Q: What does DFT (PBE) give for trigonal Sn2Si [P3m1, #156]?
A: The volume is 30.7 Å³/atom.

In experiments on V2O5 (Pmmn) at ambient pressure, the volume is 12.65 Å³/atom (diffraction).
Task: estimate the PET-MAD-S 1.6 (machine-learned potential) result for tetragonal V2O5 [I4/mmm, #139] (at 1.5 GPa).
Answer: volume 15.0 Å³/atom

Q: What does DFT (PBEsol) give for Zn2SSe [R3m]?
A: The volume is 20.8 Å³/atom.

Task: estimate the DFT (PBEsol) result for HfCoSi [F-43m] (-1.5% biaxial strain in the (110) plane).
Answer: volume 15.4 Å³/atom

Task: estimate the PET-OMat-S (machine-learned potential) result for tetragonal ordered PbTe0.5S0.5 [P4/mmm, #123].
Answer: volume 31.5 Å³/atom

Q: What does DFT-LDA give for monoclinic Ge6SSe3Te2 [C2/m, #12]?
A: The volume is 22.1 Å³/atom.

Q: What does PET-OMat-S (machine-learned potential) give for orthorhombic RuTiHf2N4 [Pmmm, #47]?
A: The volume is 10.8 Å³/atom.

Measurements on CuI (F-43m) find a volume of 29.08 Å³/atom (diffraction).
Q: What does GFN1-xTB (tight binding) give for γ-CuI?
A: The volume is 29.7 Å³/atom.